First-principles data

* ordered ZnSn0.5Si0.5O3 (R3, rhombohedral), +3% (11-20) biaxial strain: r²SCAN calculated smallest direct gap 2.345 eV
* delta-AuSn: r²SCAN density of states within about 0.2 eV of the Fermi level 0.313 states/eV per atom, mean Fermi velocity 12.04 10⁵ m/s
* BeNi2O4 (Fd-3m, cubic): PBE+U lattice constant a 7.900 Å
* Ba2HfReO6 (P4/mmm): SevenNet-l3i5 (machine-learned potential) volume 14.2 Å³ per atom
* Al3As7Ga4 (Cm, monoclinic), +1.2% (100) biaxial strain: HSE06@PBE calculated band gap 1.73 eV
* TaMoAs2Cl2 (Cm): vdW-DF-cx density of states within about 0.2 eV of the Fermi level 0.486 states/eV per atom
* ordered Ba0.5Sr0.5TiO3 (I4mm, tetragonal), +1.5% shear deformation between [001] and [100]: SevenNet-0 (machine-learned potential) shear stress 0.904 GPa
* CuLaOSe (P4/nmm, tetragonal): GGA-PBEsol (remark: doubtful) static dielectric constant 19.4
* InMnNi2 (Fm-3m, cubic): GGA-PBE lattice constant a 6.063 Å, density 8.559 g/cm³, mean distance to the nearest neighbour 2.625 Å; vs lab value: a = 6.071 Å (L2_1, X-ray diffraction)
* ordered W0.5Mo0.5O3, free-standing 2D crystal, -0.8% equibiaxial in-plane strain: GGA-PBE mean distance to the nearest neighbour 1.785 Å, height between the outermost atoms 6.510 Å, shortest distance from W to its first shell of neighbours 1.706 Å, longest distance from W to its first shell of neighbours 2.008 Å
* 4H diamond (C) (P63/mmc): PET-OMat-S (machine-learned potential) volume 5.7 Å³ per atom; vs lab value: C (Fd-3m): volume 5.67 Å³/atom (303 K, diffraction)
* CNTaV (Pmm2, orthorhombic), at 4 GPa: r²SCAN calculated band gap 0.00 eV
* BiO3Sc (P4mm, tetragonal): MACE-MPA-0 (machine-learned potential) lowest optical phonon at the zone centre (negative if imaginary) -109.3 cm⁻¹
* O3PbSn (P4mm, tetragonal): HSE03 calculated smallest direct gap 3.560 eV; vs lab value: O3PbSn (Fd-3m): band gap 2.8 eV (powder, UV-vis diffuse reflectance)
* BiInNi6 (Pmm2, orthorhombic): DFT-LDA formation energy 0.07 eV per atom
* NbP (P-6m2): r²SCAN volume 16.0 Å³ per atom